DFT results

Within the Hubbard-I limit (on PBEsol, with multiplets scaled to measurement), double perovskite NbTmBa2O6 is found to have a Hubbard-I f-ion valence of 3 and a Hubbard-I charge-transfer energy ΔCT (filled bands → f shell) of 5.5 eV.